Computed values

CuAl5S8 (F-43m) by a learned potential, at 300 K with vibrations, on a structure that the potential relaxed and DFT didn't → mean atomic volume at T = 300 K from a machine-learned force field with lattice vibrations 17.56 Å³/atom
Hf7TiO16 (P1) by a learned potential, at 300 K with vibrations, on a structure that the potential relaxed and DFT didn't → mean atomic volume at T = 300 K from a machine-learned force field with lattice vibrations 10.98 Å³/atom
ZnAlPS (R3m) by a learned potential, at 300 K with vibrations, on a structure that the potential relaxed and DFT didn't → mean atomic volume at T = 300 K from a machine-learned force field with lattice vibrations 20.07 Å³/atom
monoclinic C₃N₄Ti₈ (C2/m, No. 12) by a learned potential, at 300 K with vibrations, on a structure that the potential relaxed and DFT didn't → mean atomic volume at T = 300 K from a machine-learned force field with lattice vibrations 10.35 Å³/atom
monoclinic N₂TiZr₂ (C2/m, No. 12) by a learned potential, at 300 K with vibrations, on a structure that the potential relaxed and DFT didn't → mean atomic volume at T = 300 K from a machine-learned force field with lattice vibrations 13.41 Å³/atom
tetragonal BiLa₄Te₃ (I4/mmm, No. 139) by a learned potential, at 300 K with vibrations, on a structure that the potential relaxed and DFT didn't → mean atomic volume at T = 300 K from a machine-learned force field with lattice vibrations 33.84 Å³/atom
YAlO3 (Pnma) by a learned potential, at 300 K with vibrations, on a structure that the potential relaxed and DFT didn't → mean atomic volume at T = 300 K from a machine-learned force field with lattice vibrations 10.18 Å³/atom; vs measured: YAlO3 (P63/mmc): volume = 12.34 Å³/atom (diffraction)
tetragonal InSe₂Tl (I4/mcm, No. 140) by a learned potential, at 300 K with vibrations, on a structure that the potential relaxed and DFT didn't → mean atomic volume at T = 300 K from a machine-learned force field with lattice vibrations 27.64 Å³/atom; vs measured: volume = 27.90 Å³/atom (diffraction)
monoclinic Al₂BeN₄Si (Pc, No. 7) by a learned potential, at 300 K with vibrations, on a structure that the potential relaxed and DFT didn't → mean atomic volume at T = 300 K from a machine-learned force field with lattice vibrations 9.39 Å³/atom
rhombohedral CMgN₂ (R-3m, No. 166) by a learned potential, at 300 K with vibrations, on a structure that the potential relaxed and DFT didn't → mean atomic volume at T = 300 K from a machine-learned force field with lattice vibrations 10.93 Å³/atom
rhombohedral AlCOSc (R-3m, No. 166) by a learned potential, at 300 K with vibrations, on a structure that the potential relaxed and DFT didn't → mean atomic volume at T = 300 K from a machine-learned force field with lattice vibrations 11.62 Å³/atom; vs measured: volume = 11.55 Å³/atom (293 K, diffraction)
Y2TeS (R3m) by a learned potential, at 300 K with vibrations, on a structure that the potential relaxed and DFT didn't → mean atomic volume at T = 300 K from a machine-learned force field with lattice vibrations 24.45 Å³/atom
cubic Cr₂O₄Zn (Fd-3m, No. 227) by a learned potential, at 300 K with vibrations, on a structure that the potential relaxed and DFT didn't → mean atomic volume at T = 300 K from a machine-learned force field with lattice vibrations 10.33 Å³/atom; vs measured: volume = 10.32 Å³/atom (298 K, diffraction)
orthorhombic Ag₂Cl₃K (Immm, No. 71) by a learned potential, at 300 K with vibrations, on a structure that the potential relaxed and DFT didn't → mean atomic volume at T = 300 K from a machine-learned force field with lattice vibrations 25.55 Å³/atom
rhombohedral AuPd (R-3m, No. 166) by a learned potential, at 300 K with vibrations, on a structure that the potential relaxed and DFT didn't → mean atomic volume at T = 300 K from a machine-learned force field with lattice vibrations 15.77 Å³/atom
orthorhombic AsCTi₃ (Cmcm, No. 63) by a learned potential, at 300 K with vibrations, on a structure that the potential relaxed and DFT didn't → mean atomic volume at T = 300 K from a machine-learned force field with lattice vibrations 13.70 Å³/atom
L21 AlAu₂Sc by a learned potential, at 300 K with vibrations, on a structure that the potential relaxed and DFT didn't → mean atomic volume at T = 300 K from a machine-learned force field with lattice vibrations 17.40 Å³/atom
orthorhombic CaZrO3 (Pnma) by a learned potential, at 300 K with vibrations, on a structure that the potential relaxed and DFT didn't → mean atomic volume at T = 300 K from a machine-learned force field with lattice vibrations 12.92 Å³/atom; vs measured: volume = 12.87 Å³/atom (diffraction)